Formula	Space group	lab value	Method	Remark	Result
RhTeCl	P63/mmc	RhTeCl (C2/m): highest zone-centre phonon 252 cm⁻¹ (powder, film, 295 K, far-infrared transmission)	r2SCAN+rVV10	without LO-TO splitting	highest optical phonon frequency at Γ 270 cm⁻¹
Ba2PtOsN2	P-3m1	-	r2SCAN+rVV10	-	formation enthalpy -0.61 eV per atom
Li2FeO4	I-4	-	PBE	-	formation enthalpy -1.46 eV per atom
K2BaTe2	P-3m1	-	the RPA on the volume (on PBEsol's orbitals)	-	volume in the random-phase approximation 42.98 Å3/atom
ZrNbTe2I2	Imm2	-	HSE06	-	calculated energy gap 1.10 eV
barium vanadium sulfide (BaVS3)	P21/c	-	r²SCAN	-	maximum local magnetic moment 1.72 Bohr magnetons; J_s 0.19 T; absolute value of the spin polarization at E_F 100 %; energy by which FM order is favored over the best competing order 0.0 meV per magnetic atom
LuOBr	P4/nmm	-	HSE06	-	calculated energy gap 5.49 eV
ottemannite tin sesquisulfide	Pnma	-	r2SCAN+rVV10	-	ΔE_rxn for S(s) loss 0.53 eV per S atom; weight loss as sulfur in the first decomposition step 9.6 %
cubic cesium tin bromide	-	-	r²SCAN	-	r2SCAN electronic dielectric constant 6.84
GdTh2As2Te	P63/mmc	-	r2SCAN+rVV10	-	formation enthalpy -1.53 eV per atom
NaVWCl6	P312	-	r2SCAN+U	-	maximum local magnetic moment 2.49 Bohr magnetons; J_s 0.00 T; energy by which FM order is favored over the best competing order -10 meV per magnetic atom
Cu4NiO5	Imm2	-	r²SCAN	-	formation enthalpy -0.79 eV per atom